First-principles data

1. SnGeSb4Te8 (space group P2/m): HSE06@PBE (remark: doubtful: the step to a band edge, which was taken from another method's bands, may not hold here) computed smallest direct gap 0.421 eV
2. ScOs₂ (space group #194), (101̄0) face, 13.4 Å film: r2SCAN meta-GGA mean nearest-neighbour distance 2.631 Å, z_max − z_min of the slab's atomic positions 11.98 Å, shortest interatomic distance 2.386 Å
3. Cs2CaHgF6 (space group Fm-3m): WC incompressibility 55 GPa
4. Cu2AlInF8 (space group Immm): SevenNet-l3i5 (machine-learned potential) atomic volume 13.9 Å3/atom
5. ordered AgCl₀.₅Br₀.₅ (space group #156): DFT-LDA computed max. energy gap near EF 0.715 eV, computed energy gap between occupied and unoccupied states 0.715 eV
6. CoAgCu₂ (space group #123): DFT (PBE) (remark: without LO-TO splitting) highest phonon wavenumber at q = 0 (without LO–TO splitting) 235 1/cm
7. ordered Sc₀.₅In₀.₅N (space group #166): PET-OMat-S (machine-learned potential) atomic volume 12.3 Å3/atom
8. barium telluride, (110) film, about 10 Å thick, with Sr for the outermost Ba: DFT (PBEsol) ionization potential (IP) 4.36 eV
9. CoZn₄O₅ (space group #71): DFT-LDA magnetic moment 0.30 μB/atom
10. YSc2N3 (space group I4/mmm), (110) surface, 4.6 Å film: RPBE ionization potential (IP) 2.46 eV
11. thortveitite-type magnesium pyroarsenate, (110) face, 15.5 Å film: MACE-MPA-0 (machine-learned potential) γ_surf 0.47 J m-2
12. Al2PAs (space group R3m), S substituting for P, 1 in 7: DFT (PBEsol) substitution energy 0.25 eV
13. magnesium germanium arsenide (space group #33), (010) face, 4.2 Å film: HSE06@PBE ionization potential (IP) 5.80 eV
14. B31 rhodium germanide, (001) face, 6.5 Å film: DFT (PBE) (remark: doubtful) average DOS within approximately ±0.2 eV of the Fermi level 0.300 states/eV per atom
15. Ti2BC (space group P21/m): DFT (PBE) average DOS within approximately ±0.2 eV of the Fermi level 0.414 states/eV per atom
16. CaSn (space group Cmcm): PET-MAD-S 1.6 (machine-learned potential) E_f -0.76 eV/atom [experimental value: formation enthalpy = -38 kcal/mol (298 K)]
17. dibarium nitride (space group #166), (101̄1) face, 10.1 Å film: rev-vdW-DF2 work function Φ 2.30 eV
18. As (space group Cmce), sheet, 5 layers: DFT (PBE) average DOS within approximately ±0.2 eV of the Fermi level 0.077 states/eV per atom
19. Sr2H3NO6 (space group P-62m): HSEsol computed band gap 4.49 eV
20. HfZrGe₂S₂ (space group #99), P incorporated on the S sublattice (next to 4 Hf and 1 Zr), 1 in 8: DFT (PBE) substitution energy 0.61 eV
21. ordered Sn₀.₅Si₀.₅O₂ (space group #20), P incorporated on the O sublattice (site 1 of 2), 1 in 16: DFT (PBE) cell length a 7.602 Å, cell parameter along the b axis 7.596 Å, unit-cell edge length c 7.648 Å, average distance from the dopant site to its nearest neighbor 2.257 Å, relative change in volume per atom 4.989 %
22. ordered Mg₀.₇₅Zn₀.₂₅O (space group #6), neutral O-site vacancy (site 2 of 4), 32-atom cell, from the pure elements: DFT (PBEsol) formation energy E_f 5.45 eV
23. δ′-niobium mononitride: DFT (PBE) atomic volume 10.8 Å3/atom [experimental value: volume = 10.55 Å³/atom (diffraction)]
24. CoNiTi₂O₆ (space group #146): BLYP (remark: not the ground state; doubtful: it includes the strain energy of another functional's geometry) E_f -2.24 eV/atom